| Formula | Space group | System | Theory | Remark | Volume [Å³ per atom] | experiment |
|---|---|---|---|---|---|---|
| ordered Zr₀.₅Ti₀.₅O₂ | No. 65 | - | MACE-MPA-0 (machine-learned potential) | - | 12.0 | - |
| ZrTi₅ | No. 187 | - | EAM (force field) | - | 18.8 | - |
| CdIn | No. 187 | - | PET-OMAD-S (machine-learned potential) | - | 23.6 | - |
| CoNiF₄ | No. 65 | - | DFT-PBE | doubtful: the run may have ended in a false, metastable or unconverged electronic or spin state | 11.7 | - |
| LiAuCl₂ | No. 166 | - | DFT-r2SCAN | - | 19.4 | - |
| Cd₂Bi | No. 194 | at a pressure of 6 GPa | DFT-PBE | - | 24.4 | - |
| zinc-blende aluminium antimonide | - | - | DFT-PBEsol | - | 29.3 | volume = 28.86 Å³/atom (diffraction) |
| HfTaTi₂Si₄ | No. 25 | at a pressure of 3 GPa | vdW-DF-cx | - | 15.2 | - |
| BiGaN₂ | No. 156 | - | SevenNet-0 (machine-learned potential) | - | 15.8 | - |
| MoVN₂ | No. 25 | - | SCAN | - | 9.3 | - |
| HfZrO4 | Pc | - | MACE-MPA-0+D3(BJ) (machine-learned potential) | - | 11.3 | - |
| Zr₃CN₂ | No. 164 | -2% biaxial strain parallel to (0001) | DFT-PBEsol | - | 11.8 | - |